First-principles data

formula  symmetry  system  method  theoretical band gap [eV]  experimental value
HgGaBr4  P-1  at 3 GPa  HSE06+D3(BJ)  3.4  -
hexagonal YAgZn  P-6m2  in the unit cell of YAgAl  DFT-r2SCAN  0.0  -
bismuthinite (Bi2S3)  Pnma  -2.4% strain along the [001] axis, no transverse cell relaxation  DD-RSH-CAM+SOC  1.4  unstrained Bi2S3 (orthorhombic, Pnma): band gap 1.3 eV
B2 RuAl  Pm-3m  -  optB88-vdW  0.0  band gap 0 eV (metallic, no gap)
CaCdZn3Se5  Imm2  -  r2SCAN+rVV10  1.6  -
monoclinic Sc2SbAsSe6  Pm  -  DFT-PBEsol  0.6  -
SiGe  P3m1  -  DFT-HSE06  1.0  Si0.5Ge0.5 (alloy, amorphous): optical gap 1.43 eV (film, hydrogenated a-Si,Ge:H, about 50 at.% Ge, magnetron sputtered, Tauc plot)
orthorhombic InGa3As4  Pmm2  (010) biaxial strain, ε = -1%  DFT-HSE06  0.9  In0.25Ga0.75As (alloy, F-43m): band gap 1.18 eV (film, strained on GaAs, optical measurement)